First-principles data

ZrSnS$_4$, atomically thin sheet
functional: LDA
ionization potential (IP): 6.63 eV

calcite-type AlBO$_3$
functional: PBEsol+U
directional harmonic mean hole mass ⟨1/m$_h$*⟩⁻¹: 1.264 m₀

NbCr$_3$C$_4$ (space group Pmmm), at the lattice parameters of VCr$_3$C$_4$
functional: r2SCAN
net spin moment: 0.69 μB/atom

CsCl-type TlBr
functional: PBEsol
mean atomic volume: 29.8 Å³ per atom
measured: volume 31.52 Å³/atom (diffraction)